Calculated properties

r²SCAN predicts that a $\mathrm{Sb_{Si}}$ center in diamond cubic silicon (1.85% Sb doping) has a lattice constant a of 5.457 Å, a mean distance from the doped site to its 4 nearest neighbours of 2.559 Å and a change in volume per atom of 0.946 %. GGA-PBE predicts that CaMnSi (space group P4/nmm) has a lattice constant a of 3.935 Å and a lattice constant c of 7.740 Å. As measured, it has a = 4.194 Å (300 K, powder X-ray diffraction). GGA-PBE predicts that hexagonal close-packed zirconium has a lattice constant a of 3.230 Å and a lattice constant c of 5.177 Å. As measured, it has a = 3.231, c = 5.148 Å (α, hcp, 298 K). r²SCAN gives I substituting for Cl in K2O6BrCl (space group R3m) (1 in 4) a lattice constant a of 5.926 Å, a lattice constant c of 16.68 Å, a mean distance from the doped site to its 3 nearest neighbours of 1.813 Å and a change in volume per atom of 1.602 %. GGA-PBEsol gives ordered ZnTe$_{0.25}$Se$_{0.75}$ (space group R3m) a lattice constant a of 4.063 Å and a lattice constant c of 39.78 Å. LDA gives Cd2SSe (space group Pmn21) a lattice constant a of 4.163 Å, a lattice constant b of 7.225 Å, a lattice constant c of 6.793 Å, a density of 5.459 g/cm³, a mean distance to the nearest neighbour of 2.522 Å and a shortest distance between two atoms of 2.495 Å. GGA-PBE predicts that GeSi$_3$C$_3$Sn (space group P3m1) has a lattice constant a of 3.387 Å and a lattice constant c of 11.51 Å. GGA-PBEsol predicts that a $\mathrm{O_{N}}$ center (site 1 of 2) in phenacite-type germanium nitride (12.5% O doping) has a lattice constant a of 8.222 Å, a lattice constant c of 3.116 Å, a mean distance from the doped site to its 3 nearest neighbours of 1.941 Å and a change in volume per atom of 3.790 %. r²SCAN gives a $\mathrm{N_{C}}$ center (next to 6 Zr) in Zr$_3$NbC$_4$ (space group R-3m) (1 of 16 replaced) a lattice constant a of 3.283 Å, a lattice constant c of 32.19 Å, a mean distance from the doped site to its 6 nearest neighbours of 2.342 Å and a change in volume per atom of -0.462 %. GGA-PBE predicts that a $\mathrm{Si_{Al}}$ center in Hf$_2$CuAl$_3$ (space group R-3m) (1 of 12 replaced) has a lattice constant a of 5.255 Å, a lattice constant c of 12.42 Å, a mean distance from the doped site to its 6 nearest neighbours of 2.601 Å and a change in volume per atom of -1.035 %. GGA-PBE gives a $\mathrm{Si_{Ga}}$ center (site 3 of 3) in Ga$_3$AlP$_2$As$_2$ (space group Pm) (ε$_{biaxial}$ = +1.6%, strain plane (001) in the ordered-cell basis, Si doping level 8.33%) a lattice constant a of 5.703 Å, a lattice constant b of 4.040 Å, a lattice constant c of 7.855 Å, a mean distance from the doped site to its 4 nearest neighbours of 2.357 Å and a change in volume per atom of -0.567 %. GGA-PBEsol predicts that MnFeAl$_2$Sn$_2$ (space group P-4m2) has a lattice constant a of 4.077 Å, a lattice constant c of 5.983 Å, a density of 6.716 g/cm³, a mean distance to the nearest neighbour of 2.573 Å and a shortest distance between two atoms of 2.516 Å. GGA-PBEsol predicts that a $\mathrm{O_{N}}$ center (next to 2 Mo and 4 W) in ordered W$_{0.5}$Mo$_{0.5}$N (space group Pmm2) (1 of 16 replaced) has a lattice constant a of 2.840 Å, a lattice constant b of 2.872 Å, a lattice constant c of 4.944 Å, a mean distance from the doped site to its 6 nearest neighbours of 2.265 Å and a change in volume per atom of 0.613 %. LDA gives ordered Sc$_{0.5}$In$_{0.5}$N (space group Pmmn) a lattice constant a of 3.215 Å, a lattice constant b of 4.523 Å, a lattice constant c of 6.341 Å, a density of 6.763 g/cm³, a mean distance to the nearest neighbour of 2.218 Å and a shortest distance between two atoms of 2.181 Å. LDA predicts that ordered PdSn$_{0.5}$Ge$_{0.5}$ (space group Pmn2$_1$) has a lattice constant a of 3.580 Å, a lattice constant b of 6.090 Å, a lattice constant c of 6.239 Å, a density of 9.867 g/cm³, a mean distance to the nearest neighbour of 2.545 Å and a shortest distance between two atoms of 2.480 Å. GGA-PBE gives a $\mathrm{Mn_{Hf}}$ center in rock-salt hafnium carbide (space group Fm-3m) (1 of 16 replaced) a lattice constant a of 4.635 Å, a mean distance from the doped site to its 6 nearest neighbours of 2.271 Å and a change in volume per atom of -1.502 %. rev-vdW-DF2 predicts that MoSeTe (space group P-3m1) has a lattice constant a of 3.418 Å, a lattice constant c of 13.56 Å, a density of 7.323 g/cm³, a mean distance to the nearest neighbour of 2.610 Å and a mean spacing of the layers of 6.780 Å. GGA-PBEsol gives pyrite-type platinum diantimonide a lattice constant a of 6.459 Å, a density of 10.81 g/cm³, a mean distance to the nearest neighbour of 2.676 Å and a shortest distance between two atoms of 2.676 Å. When PtSb2 (Pa-3) is measured, a = 6.44 Å (pyrite type) and the density is 10.964 g/cm³ (300 K). r²SCAN predicts that Sn$_3$Se$_2$Te (space group Immm) has a lattice constant a of 4.335 Å, a lattice constant b of 6.157 Å, a lattice constant c of 13.00 Å, a density of 6.142 g/cm³, a mean distance to the nearest neighbour of 3.024 Å and a shortest distance between two atoms of 3.008 Å. r²SCAN gives a $\mathrm{Li_{Mg}}$ center (site 4 of 5) in Mg$_5$ZnO$_6$ (space group Amm2) (10% Li doping) a lattice constant a of 4.168 Å, a lattice constant b of 3.483 Å, a lattice constant c of 18.08 Å, a mean distance from the doped site to its 5 nearest neighbours of 2.081 Å and a change in volume per atom of -1.064 %. PBE+D3(BJ) predicts that SnSSe (space group P3m1) has a lattice constant a of 3.758 Å and a lattice constant c of 29.40 Å. GGA-PBEsol predicts that a slab model of the (110) surface of AuInSn$_2$ (slab thickness of about 7 Å, surface indexed in the ordered cell) has a lattice constant a of 4.806 Å, a lattice constant b of 8.134 Å, a mean distance to the nearest neighbour of 2.991 Å and a height between the outermost atoms of 5.046 Å. GGA-PBEsol predicts that Ti$_2$Mo$_3$ (space group C2/m) has a lattice constant a of 12.77 Å, a lattice constant b of 4.416 Å, a lattice constant c of 2.762 Å, a density of 8.249 g/cm³, a mean distance to the nearest neighbour of 2.670 Å and a β of the conventional cell of 97.42 °. GGA-PBEsol predicts that GeSi$_2$N$_4$ (space group I-42d) has a lattice constant a of 6.545 Å and a lattice constant c of 6.637 Å. GGA-PBEsol predicts that orthorhombic LaScO3 (space group Pnma) has a lattice constant a of 5.773 Å, a lattice constant b of 8.047 Å, a lattice constant c of 5.642 Å, a density of 5.875 g/cm³, a mean distance to the nearest neighbour of 2.147 Å and a mean distance from La to its 8 nearest neighbours of 2.595 Å. When it is measured, a = 5.791, b = 8.095, c = 5.68 Å (diffraction, on the paper's own axes) and the density is 5.786 g/cm³ (perovskite, from unit-cell volume). GGA-PBEsol predicts that VMoC$_2$ (space group R-3m) has a lattice constant a of 2.987 Å, a lattice constant c of 14.70 Å, a density of 7.497 g/cm³, a mean distance to the nearest neighbour of 2.097 Å and a shortest distance between two atoms of 2.078 Å. GGA-PBEsol gives K$_3$TaO$_8$ (space group I-42m) a lattice constant a of 6.775 Å and a lattice constant c of 7.774 Å. Experimentally, it has a = 6.79, c = 7.9 Å (K3CrO8 type). GGA-PBEsol gives MnCoPtNi (space group Pmm2) a lattice constant a of 2.642 Å, a lattice constant b of 3.579 Å, a lattice constant c of 5.186 Å, a density of 12.45 g/cm³, a mean distance to the nearest neighbour of 2.474 Å and a shortest distance between two atoms of 2.426 Å. GGA-PBE gives a $\mathrm{N_{O}}$ center (next to 1 Fe) in Sr$_2$FeO$_3$F (space group P4/nmm) (8.33% N doping) a lattice constant a of 3.871 Å, a lattice constant c of 13.33 Å, a mean distance from the doped site to its nearest neighbour of 1.737 Å and a change in volume per atom of -0.362 %. GGA-PBEsol predicts that Te substituting for Se (site 1 of 2) in Cd3S2Se (space group Cm) (1 in 6) has a lattice constant a of 15.49 Å, a lattice constant b of 4.196 Å, a lattice constant c of 9.983 Å, a mean distance from the doped site to its 4 nearest neighbours of 2.755 Å and a change in volume per atom of 1.121 %. GGA-PBEsol gives LiFeP (space group P4/nmm) a lattice constant a of 3.661 Å, a lattice constant c of 5.866 Å, a density of 3.962 g/cm³, a mean distance to the nearest neighbour of 2.337 Å and a shortest distance between two atoms of 2.200 Å. Experiment gives it a = 3.694, c = 6.045 Å (tetragonal Cu2Sb type, powder X-ray diffraction). GGA-PBE predicts that eta-AuSn$_4$ (space group Ccce) has a lattice constant a of 6.670 Å, a lattice constant b of 11.96 Å, a lattice constant c of 6.553 Å, a density of 8.534 g/cm³, a mean distance to the nearest neighbour of 2.906 Å and a shortest distance between two atoms of 2.906 Å. Experiment gives AuSn4 (Ccce) a = 6.547, b = 11.757, c = 6.496 Å (X-ray diffraction, on the paper's own axes). Experiment gives AuSn4 (Aea2) a density of 8.931 g/cm³ (297.8 K, specific gravity of alloy at this composition).